Computed values

Q: What does MACE-MPA-0 (machine-learned potential) give for AuCuSn2 in Imm2 (-0.5% uniaxial strain along [010])?
A: The atomic volume is 21.7 Å^3/atom.

Task: estimate the PET-OMat-S (machine-learned potential) result for Mg5Hg in P2/m.
Answer: atomic volume 22.3 Å^3/atom

In experiments on CuTi (P4/mmm), the volume is 14.08 Å³/atom (diffraction).
Q: What does MACE-MPA-0 (machine-learned potential) give for delta-CuTi?
A: The atomic volume is 14.4 Å^3/atom.

Task: estimate the DFT (LDA) result for tetragonal S4TeZn5 in I-4m2, tetragonal.
Answer: atomic volume 20.3 Å^3/atom

Task: estimate the CHGNet 0.3.0 (machine-learned potential) result for orthorhombic Br2HMgNa in Pmmm, orthorhombic (at 2 GPa).
Answer: atomic volume 21.0 Å^3/atom

In the lab, Au (Fm-3m) shows a volume of 16.96 Å³/atom (diffraction).
Q: What does DFT-PBE give for Au in Fm-3m?
A: The atomic volume is 17.9 Å^3/atom.

In the lab, MgGeO3 (C2/c) shows a volume of 10.88 Å³/atom (293 K, diffraction).
Task: estimate the PBE+D3(BJ) result for tetragonal magnesium metagermanate (MgGeO3) in P4mm, tetragonal.
Answer: atomic volume 11.4 Å^3/atom

Q: What does DFT-PBE give for rhombohedral FeGa16Mn9 in R3m, rhombohedral?
A: The atomic volume is 14.5 Å^3/atom.